First-principles data

Formula, Space group, System, Method, Remark, Volume [Å³/atom], experimental value
ordered Sn0.75Ge0.25O2, "P2/m, No. 10", -, PET-MAD-S 1.6 (machine-learned potential), -, 11.4, -
Cu2AgSn, "Fm-3m, No. 225", -, DFT (LDA), -, 14.9, -
FeIr3Ni3Ge, P4mm, -, DFT-PBEsol, not the ground state, 12.4, -
WHf5Cr2N8, "Cm, No. 8", -, MACE-MPA-0 (machine-learned potential), not the ground state; doubtful, 11.1, -
RuBi2, "Pnnm, No. 58", -, PET-MAD-S 1.6 (machine-learned potential), -, 24.0, -
InAlN2, R3m, -, PET-OMAD-S (machine-learned potential), -, 12.9, -
ordered Zr0.5Ti0.5Si0.5Ge0.5, "Pm, No. 6", at p = 6 GPa, DFT (LDA), -, 15.5, -
monoclinic gallium oxide, -, -, PET-OMat-S (machine-learned potential), -, 11.0, "volume = 10.44 Å³/atom (273 K, diffraction)"